First-principles data

With vdW-DF-cx, we obtain for Au2RuO5 (space group I4mm) a calculated electronic band gap of 0.00 eV. Measurements on BaCu2S2 (Pnma) find a = 9.273, b = 4.053, c = 10.38 Å (diffraction, on the paper's own axes). Calculations on BaCu2S2 (space group Pnma) with r2SCAN yield an a-axis lattice constant of 9.239 Å, a length of lattice vector b of 4.027 Å, a unit cell dimension c of 10.35 Å, a ρ_calc of 5.666 g cm⁻³, a mean NN distance of 2.502 Å and a shortest interatomic distance of 2.341 Å.